Calculated properties

Calculations on MnSb (P6_3/mmc, hexagonal) (started as wurtzite) with SevenNet-l3i5 (machine-learned potential) yield a volume of 26.6 Å^3/atom. In the lab, MnSb (P63/mmc) shows a volume of 21.42 Å³/atom (diffraction). Calculations on NiZnSn8 (C222, orthorhombic) (+0.75% biaxial strain in the (100) plane) with PET-MAD-S 1.6 (machine-learned potential) yield a volume of 24.3 Å^3/atom. Calculations on tetragonal NaNbO3 (P4/mbm) with MACE-MPA-0 (machine-learned potential) yield a volume of 12.5 Å^3/atom. When NaNbO3 (Pbcm) is measured, the volume is 11.88 Å³/atom (diffraction). Calculations on AgLaNb2O7 (I-4m2, tetragonal) (at 5 GPa) with DFT-PBEsol yield a volume of 13.8 Å^3/atom. In the lab, AgLaNb2O7 (I41/acd) at ambient pressure shows a volume of 14.63 Å³/atom (diffraction).